Computed values

Cu2FeGeSe4 (I-42m), on the lattice of Cu2FeSnSe4; r2SCAN; magnetic moment: 0.00 μB/atom
L12-ordered Fe3Pt; LDA; magnetic moment: 1.87 μB/atom [expt.: Fe0.75Pt0.25 (alloy, Fm-3m): saturation moment per atom = 2.27 μB (experiment)]
TiCrS2 (P-3m1); BLYP; magnetic moment: 0.95 μB/atom
ordered FeGa0.6Al0.4 (C2/m, No. 12); PBE; magnetic moment: 0.87 μB/atom
CoFe (Cmmm, No. 65), uniaxial [001] strain of +1%; PBE; magnetic moment: 2.13 μB/atom [expt.: unstrained CoFe (Pm-3m): saturation moment per atom = 2.4 μB (nearly complete atomic order)]
Se4VZr (P4/mmm, No. 123); r2SCAN; magnetic moment: 0.35 μB/atom
CuNiRh2F12 (P-1); r2SCAN; magnetic moment: 0.31 μB/atom
FeMnO6Sr2 (Fm-3m, No. 225); r2SCAN; magnetic moment: 0.71 μB/atom